First-principles data

Task: estimate the HSE06@PBE result for an atomically thin sheet of InTe in R3m, no. 160 (1L).
Answer: calculated band gap 2.2 eV
In the lab, InTe (P63/mmc) shows a band gap of 2.1 eV (film, 1 layer, scanning tunnelling spectroscopy).

Q: What does WC give for Ti2N2O(010) in Cmc2_1, no. 36 (6.0-Å-thick slab) (remark: doubtful: it includes the strain energy of another functional's geometry)?
A: The surface energy is 1.5 J/m2.

Q: What does r²SCAN give for A15 Ti3Ir in Pm-3n, no. 223?
A: The lattice constant a is 4.999 Å.
Experiment gives it a = 5.012 Å (A15).

Task: estimate the GFN1-xTB (tight binding) result for wurtzite BP.
Answer: calculated band gap 2.6 eV
As measured, BP (phase not stated) has a band gap of 2.1 eV (indirect, approximate).

Q: What does HSE06@PBE give for B2 CsCl?
A: The calculated band gap is 6.6 eV.
In the lab, CsCl (Pm-3m) shows a band gap of 8.3 eV (CsCl type, mostly low-temperature values).

Q: What does r²SCAN+D3(BJ) give for Sn2GeSiO8 in P-1, no. 2?
A: The volume is 10 Å³/atom.

Q: What does LDA give for a thin film exposing the (11-20) face of WN (approximately 7 Å thick, with Mo on the outermost W sites)?
A: The work function is 4.6 eV.

Task: estimate the LDA result for a Se_Sb center in SrHfSb2 in R-3m, no. 166 (1 of 14 replaced) (remark: doubtful: it includes the strain energy of another functional's geometry).
Answer: substitution energy -1.5 eV

Q: What does PBEsol give for Na3AuO in Pm-3m, no. 221?
A: The mean electron effective mass is 0.23 m_e.

Task: estimate the r²SCAN result for ordered CdS0.5Se0.5(100) in P4/nmm, no. 129 (6.0-Å-thick slab) (remark: doubtful).
Answer: work function 4.9 eV

Q: What does PBE+D3(BJ) give for a sheet of In2SeS in P63mc (1 layer) (remark: doubtful)?
A: The ionization energy is 6.1 eV.

Q: What does r²SCAN give for an As_Si center in tetragonal WSi2 (1 of 18 replaced)?
A: The density of states within about 0.4 eV of the Fermi level is 0.134 states/eV per atom.

Q: What does PBEsol give for the (11-20) surface of NiAs-type CrTe in P63/mmc (6.0 Å film)?
A: The density of states within about 0.4 eV of the Fermi level is 0.596 states/eV per atom, the spin polarisation near the Fermi level is 34.86 % and the largest spin moment on one atom is 3.450 μB.

Q: What does LDA give for PbCdTe2 in R-3m, no. 166?
A: The density of states within about 0.2 eV of the Fermi level is 0.165 states/eV per atom and the mean Fermi velocity is 5.235 10⁵ m/s.

Q: What does WC give for Al2InB3SbAs5 in Cm, no. 8 (remark: doubtful: it includes the strain energy of another functional's geometry)?
A: The formation energy is 0.1 eV/atom.

Q: What does LAK give for a Vac_Si⁰ center in SiAl2 in P-3m1, no. 164 (Al-rich limit, 27-atom supercell)?
A: The formation energy is 0.1 eV.